{"compound": "NaH", "space_group": "I4/mmm", "system": "Ba atom occupying a Na lattice site, (001)-oriented, in-plane biaxial strain of +1%, 1 of 16 sites doped", "method": "DFT (PBE)", "maximum local spin moment [Bohr magnetons]": 0.069}
{"compound": "AuCrS2", "space_group": "R-3m", "method": "r2SCAN meta-GGA", "maximum local spin moment [Bohr magnetons]": 2.960}
{"compound": "2H-WSe2", "system": "In atom occupying a W lattice site, substitution level 1/8", "method": "r²SCAN+rVV10", "maximum local spin moment [Bohr magnetons]": 0.094}
{"compound": "Zn2SiO4-II", "system": "neutral Si-site vacancy, cell size N_atoms = 28", "method": "r2SCAN meta-GGA", "remark": "doubtful", "maximum local spin moment [Bohr magnetons]": 0.757}
{"compound": "Ni23B6", "space_group": "Fm-3m", "method": "optB88-vdW", "maximum local spin moment [Bohr magnetons]": 0.379}
{"compound": "Cr2Se2Te", "space_group": "R3m", "system": "sheet, 3 layers", "method": "DFT-LDA", "maximum local spin moment [Bohr magnetons]": 3.039}
{"compound": "Zn15PS14", "space_group": "Cm", "method": "DFT (PBE)", "remark": "doubtful", "maximum local spin moment [Bohr magnetons]": 0.018}
{"compound": "FeKSe2", "space_group": "C2", "method": "DFT (PBE)", "maximum local spin moment [Bohr magnetons]": 3.037, "experiment": "FeKSe2 (C2/c): ordered moment 3 μB (powder, for Fe, neutron diffraction)"}
{"compound": "La6TiVO12", "space_group": "P-62m", "method": "HSEsol", "maximum local spin moment [Bohr magnetons]": 1.808}
{"compound": "gaspéite (NiCO3)", "method": "r2SCAN meta-GGA", "maximum local spin moment [Bohr magnetons]": 1.681, "experiment": "ordered moment 1.9 μB (for Ni, at 4.5 K, by neutron diffraction, on a powder)"}
{"compound": "(010)-oriented CoNaF4 surface", "space_group": "Cmmm", "system": "thickness t = 3.6 Å", "method": "DFT (PBEsol)", "maximum local spin moment [Bohr magnetons]": 2.975}
{"compound": "Sn3Ge5", "space_group": "P3m1", "system": "neutral Sn-site vacancy (site 1 of 3), cell size N_atoms = 32", "method": "DFT (PBEsol)", "maximum local spin moment [Bohr magnetons]": 0.000}